First-principles data

compound & space group & system & functional & remark & result & observed \\
\hline
IrPt & P4/mmm, No. 123 & - & DFT (PBEsol) & - & crystallographic density Dx 22.17 g/cm³; average nearest-neighbor distance 2.734 Å; Pt–neighbour distance averaged over the 12 closest atoms 2.738 Å; Ir–neighbour distance averaged over the 12 closest atoms 2.738 Å & - \\
FeCo2Pt (110) surface & Pmmm, No. 47 & slab thickness = 8.4 Å & r2SCAN meta-GGA & - & theoretical band gap Eg 0.0 eV & - \\
Al2CS (11-20) surface & R3m, No. 160 & slab thickness = 10.4 Å & DFT (PBE) & - & E_vac − E_VBM 4.8 eV & - \\
K4HgP2 & R-3m & Ba substituting for K (9-fold site), under +0.8% of biaxial strain in the (0001) plane, 25% Ba & HSE06 hybrid DFT & doubtful & total magnetization of the cell 0.481 Bohr magnetons; largest local magnetic moment (spin contribution) 0.039 Bohr magnetons & - \\
CaCu2ZrSn2 & R3m, No. 160 & - & MACE-MPA-0 (machine-learned potential) & - & formation enthalpy -0.4 eV/atom & - \\
Cs2SnGeBr4Cl2 & Pmmm & - & PBE+D3 & - & formation enthalpy -1.5 eV/atom & - \\
BeCo2Si & Fm-3m, No. 225 & - & DFT (PBEsol) & - & cell volume per atom 9 Å^3/atom & - \\
zinc-blende GaN & F-43m, No. 216 & substitutional silicon impurity at the gallium site (SiGa), 1 out of 27 & DFT (PBE) & - & lattice constant a 4.548 Å; ⟨dNN⟩ (dopant site, 4-fold coordination) 1.804 Å; ΔV/V (per-atom volumes) -0.062 % & - \\
InGaSe2 & P63mc, No. 186 & free-standing 2D crystal, 1L nanosheet & PBE+D3(BJ) & doubtful & E_vac − E_VBM 5.8 eV & - \\
Zn2AsBr & P2, No. 3 & - & HSEsol & - & theoretical band gap Eg 1.1 eV & - \\
perovskite-type RbNbO3 & Amm2, No. 38 & neutral oxygen-site vacancy (VO) (next to 1 Nb), 30-atom supercell, referenced to the pure elements & r2SCAN meta-GGA & - & ΔEf 5.4 eV & - \\
InGaAl2O6 & Cm & Si substituting for In, 1 in 4 & r2SCAN+rVV10 & doubtful: it includes the strain energy of another functional's geometry & ΔE_sub -0.5 eV & - \\
TiMoFe2 & P4/mmm & - & DFT (PBE) & - & total magnetic moment per atom 0.5 μ_B/atom & - \\
2H-WTe2 & P63/mmc, No. 194 & free-standing 2D crystal, thickness of 2 layers & DFT (PBE) & - & electron affinity χ 3.7 eV & - \\
CdSiCTe (11-20) surface & P3m1, No. 156 & slab thickness = 5.8 Å & DFT (PBEsol) & doubtful: the gap is so narrow that the bands may be crossed or inverted & theoretical direct band gap 0.312 eV & - \\
Ga6P5As & P3m1, No. 156 & neutral phosphorus-site vacancy (VP) (site 3 of 5), 36-atom supercell, referenced to the pure elements & DFT-LDA & doubtful: it includes the strain energy of another functional's geometry & ΔEf 3.6 eV & - \\
RbAlO2 & Pna21, No. 33 & - & DFT (PBE) & - & directionally averaged hole effective mass (harmonic mean) 1.931 m0; GH 33.18 GPa; E_Hill 84.54 GPa & - \\
CoAg2Cu (010) surface & C2/m, No. 12 & slab thickness = 6.7 Å & DFT (PBEsol) & - & N(E) within ~0.2 eV of EF 0.831 states/eV per atom; spin polarisation near the Fermi level -67.93 %; largest local magnetic moment (spin contribution) 1.751 Bohr magnetons & - \\
PtBiSb & R3, No. 146 & - & SevenNet-l3i5 (machine-learned potential) & - & bulk modulus 90 GPa & - \\
GeC & P-6m2 & - & rev-vdW-DF2 & - & cell volume per atom 16 Å^3/atom & - \\
GeBiSbSe4 & R3m, No. 160 & - & HSE06 hybrid DFT & doubtful: the step to a band edge, which was taken from another method's bands, may not hold here & theoretical direct band gap 0.297 eV & - \\
CrMnTe2 & P4/mmm, No. 123 & - & PET-OMat-S (machine-learned potential) & - & bulk modulus 51 GPa & - \\
δ-ZrH2 & Fm-3m & - & MACE-MPA-0 (machine-learned potential) & - & cell volume per atom 9 Å^3/atom & ZrH2 (I4/mmm): volume 9.13 Å³/atom (diffraction) \\
FeNbO4 & Cmmm, No. 65 & substitutional fluorine impurity at the oxygen site (FO) (next to 1 Fe and 2 Nb), 1 out of 24 & DFT (PBE) & doubtful & total magnetization of the cell 0.043 Bohr magnetons; largest local magnetic moment (spin contribution) 3.705 Bohr magnetons & - \\
LaFeSi (100) surface & P4/nmm, No. 129 & slab thickness = 10.1 Å & r2SCAN+rVV10 & - & workfunction 3.2 eV & LaFeSi (P4/nmm): work function 3.2 eV (powder) \\
alpha-SnSe & Pnma & sheet, 3 layers & HSE06@PBE & - & electron affinity χ 3.5 eV & SnSe (orthorhombic (GeS-type, Pnma)): electron affinity 4.03 eV ((100) face, photoemission plus optical absorption) \\
Ni2SSe & P-6m2, No. 187 & - & DFT (PBE) & - & N(E) within ~0.2 eV of EF 0.667 states/eV per atom; ⟨vF⟩ 3.685 10⁵ m/s; GH 12.54 GPa; E_Hill 36.40 GPa; elastic constant C11 163.2 GPa; elastic constant C12 123.9 GPa & - \\
anti-ThCr2Si2-type La2BiO2 & - & neutral lanthanum-site vacancy (VLa), 25-atom supercell, referenced to the pure elements & DFT (PBE) & - & ΔEf 6.5 eV & - \\
SnSiTe & P4/nmm & sheet, 1 layer & rVV10 & - & cleaving energy 0.5 J m-2 & - \\
BaClBr & P4/nmm, No. 129 & neutral copper interstitial defect (Cu(i)), supercell of 24 atoms & DFT (PBE) & - & total magnetization of the cell 0.929 Bohr magnetons; largest local magnetic moment (spin contribution) 0.246 Bohr magnetons & - \\
MoTeSe & - & free-standing 2D crystal & DFT (PBEsol) & - & average nearest-neighbor distance 2.593 Å; height difference Δz between the highest and lowest atoms 3.708 Å; lattice constant a 3.232 Å; cell length b 6.275 Å; Te–neighbour distance averaged over the 3 closest atoms 2.814 Å; Se–neighbour distance averaged over the 3 closest atoms 2.495 Å & - \\
HfPtGe2 (100) surface & Pmn21, No. 31 & slab thickness = 5.7 Å & DFT (PBE) & doubtful & N(E) within ~0.2 eV of EF 0.302 states/eV per atom & - \\